Task: estimate the HSE06 hybrid DFT result for Zn2AlTaN4 [Pna21].
Answer: calculated electronic band gap 4.05 eV

Task: estimate the r2SCAN meta-GGA result for CaBiScTiO6 [R3].
Answer: calculated minimum direct band gap 3.73 eV

Q: What does HSE06+D3 give for Zn(NO2)F3 [P63/m]?
A: The total magnetic moment per atom is 0.00 Bohr magnetons per atom.

Task: estimate the r2SCAN+rVV10 result for AlSiHSe [P-3m1].
Answer: shear modulus G 18 GPa and Young's modulus of elasticity 44 GPa

Task: estimate the r2SCAN meta-GGA result for Y3MgN(310) surface [Pm-3m].
Answer: surface formation energy 1.27 J m-2

Q: What does r2SCAN+U give for Nb11VO12 [I4/mmm]?
A: The compression modulus is 251 GPa.

Task: estimate the HSE06 hybrid DFT result for Hg2WO4 [C2/c].
Answer: calculated minimum direct band gap 3.46 eV, calculated band-gap energy (incl. SOC) 3.26 eV, theoretical density 8.88 g cm⁻³ and decomposition energy (negative if stable) 10 meV/atom

Q: What does r2SCANh give for In3Sn3ReSi2O9 [R3m] (remark: without LO-TO splitting)?
A: The highest Γ-point phonon frequency is 882 cm-1.

Q: What does r2SCAN meta-GGA give for ZnGa2SnAs4 [I-42m]?
A: The mean atomic volume is 24.0 Å3/atom.

Q: What does r2SCAN+rVV10 give for Zr2TiS3Cl3 [Pmmn]?
A: The theoretical density is 3.66 g cm⁻³, the decomposition energy (negative if stable) is 22 meV/atom, the energy of cohesion is 5.27 eV/atom and the Fermi-level density of states is 0.20 per eV per atom.

Q: What does r2SCAN meta-GGA give for beta′-NbRu?
A: The site magnetic moment (max.) is 0.37 μ_B, the magnetisation μ0M is 0.15 T, the spin polarization ratio at the Fermi energy (absolute value) is 34 % and the energy gain of the FM state over the most stable alternative spin configuration is 6 meV per magnetic atom.

Task: estimate the r2SCAN, for the best-conducting or the mean polarisation result for NbSe2 [P63/mmc] (remark: above a zero of ε1 at 0.94 eV that is too damped to count).
Answer: lowest plasmon energy ħω_p (highest-conductivity or averaged polarization) 21.29 eV

Q: What does r2SCAN meta-GGA give for GdAlSiO [R-3m]?
A: The enthalpy of formation is -1.71 eV/atom.

Task: estimate the HSE06 hybrid DFT result for wakefieldite (YVO4).
Answer: calculated electronic band gap 4.49 eV
Measurements on it find a band gap of 3.78 eV (optical absorption).

Task: estimate the r2SCAN meta-GGA result for Hf3Ru3SiAs2 [P-62m].
Answer: enthalpy of formation -0.95 eV/atom

Q: What does HSE06 hybrid DFT give for MgBeS2 [I-42d]?
A: The enthalpy of formation is -1.33 eV/atom.